DFT results

Q: What does RPBE give for monoclinic LaCu$_3$Si$_2$ in C2/m, no. 12 (remark: +1.55 eV on another face)?
A: The RPBE adsorption energy difference E$_{ads}$(H) − E$_{ads}$(S) is 1.81 eV.

Q: What does HSE06, as a correction to r2SCAN+rVV10 give for pyrochlore Bi$_2$Sn$_2$O$_7$ (110) in Fd$\bar{3}$m, no. 227 (remark: the crystal distorts in a learned potential)?
A: The IP (HSE06) is 6.88 eV and the EA (HSE06) is 3.03 eV.

Task: estimate the DFT (r2SCAN) result for tetragonal CaCu$_2$Ga$_2$ in I4/mmm, no. 139.
Answer: calculated electronic band gap 0.00 eV

Q: What does DFT (r2SCAN) give for a P interstitial defect (P$_{i}$) in MnP-type PdGe in Pnma, no. 62 (remark: with the framework broken)?
A: The binding energy (BE) of one additional P atom is -2.56 eV.

Task: estimate the hybrid DFT (HSE06) result for Tl2ZnSnTe4 in I-42m.
Answer: calculated electronic band gap 1.02 eV

Q: What does DFT (r2SCAN) give for a neutral Ga monovacancy (VGa) in monoclinic AuGaTe in P2$_1$/c, no. 14 (Ga-rich conditions)?
A: The defect formation energy is 2.59 eV.

Task: estimate the DFT (r2SCAN) result for tetragonal Li$_2$GaBS$_4$ in I$\bar{4}$, no. 82.
Answer: calculated electronic band gap 3.46 eV

Task: estimate the DFT (r2SCAN) result for alpha-AgVO$_3$.
Answer: cell volume per atom 14.4 Å³ per atom
In experiments on it, the volume is 14.08 Å³/atom (diffraction).

Task: estimate the DFT (r2SCAN) result for tetragonal CuAuSn (001) in I4/mmm, no. 139.
Answer: electron work function 4.61 eV

Q: What does r2SCAN+rVV10 give for monoclinic Hg$_8$Cd$_3$IrTe$_8$S$_4$ in Cm, no. 8?
A: The cell volume per atom is 30.1 Å³ per atom.

Task: estimate the DFT (r2SCAN) result for orthorhombic Tc$_2$Co$_3$Al in Cmmm, no. 65.
Answer: magnetization M 1.23 μ_B/atom

Task: estimate the hybrid DFT (HSE06) result for monoclinic Bi$_2$(SeO$_3$)$_2$(SeO$_4$) in C2/c, no. 15.
Answer: calculated lowest direct bandgap 5.10 eV

Task: estimate the r2SCAN+rVV10 result for orthorhombic Y$_3$Pd$_2$Ag$_3$ (021) in Cmcm, no. 63.
Answer: surface energy per unit area 1.32 J m⁻²

Task: estimate the DFT (r2SCAN) result for orthorhombic Cu$_3$GeS$_4$ in Pmn2$_1$, no. 31.
Answer: magnetization M 0.00 μ_B/atom

Task: estimate the hybrid DFT (HSE06) result for triclinic AgZn$_3$InS$_5$ in P1, no. 1.
Answer: calculated lowest direct bandgap 2.41 eV and calculated band-gap energy (incl. SOC) 2.41 eV

Task: estimate the the study of a defect (r2SCAN, along one configuration coordinate) result for Te-site Sb (SbTe) in monoclinic Te$_2$O$_5$ in P2$_1$, no. 4.
Answer: defect electron-phonon coupling strength (Huang-Rhys S) 27.9 and RT width of the acceptor PL band 0.672 eV

Task: estimate the DFT (r2SCAN) result for orthorhombic Sr$_2$PdGe$_3$ in Fmmm, no. 69.
Answer: mass per unit volume 5.64 g/cm^3, energy above the lowest-energy combination of other phases -46 meV atom⁻¹, cohesion energy 3.97 eV/atom and DOS(E$_F$) 0.36 per eV per atom

Q: What does DFT (r2SCAN) give for L21 Zr$_2$TiAl?
A: The cell volume per atom is 20.1 Å³ per atom.

Task: estimate the hybrid DFT (HSE06) result for K3BiCl6 in P42/m.
Answer: calculated lowest direct bandgap 4.93 eV

Q: What does vdW-DF-cx give for rhombohedral YBiTe$_3$ in R3m, no. 160?
A: The exfoliation energy is 25.9 meV/Å², the ionisation energy of a free-standing layer is 5.558 eV, the isolated-layer net areal moment density m/A is 0 μB per nm², the calculated monolayer E$_g$,dir − E$_g$ is 0.00 eV and the calculated band gap increase from bulk to freestanding monolayer is 0.34 eV.

Task: estimate the DFT (r2SCAN) result for orthorhombic Ti$_5$Ru$_6$Al (101) in Immm, no. 71.
Answer: electron work function 3.99 eV

Task: estimate the DFT (r2SCAN) result for triclinic GaAl$_3$O$_6$ (001) in P$\bar{1}$, no. 2.
Answer: semilocal EA 2.35 eV and semilocal ionisation potential IP = E$_{vac}$ − E$_V$ 7.00 eV

Task: estimate the r2SCAN+rVV10 result for RaMg2Pt in Cmcm.
Answer: magnetization M 0.00 μ_B/atom

Task: estimate the DFT (PBEsol) result for the (110) surface of Sc2HfSe4 in Cmmm.
Answer: surface energy per unit area 0.73 J m⁻²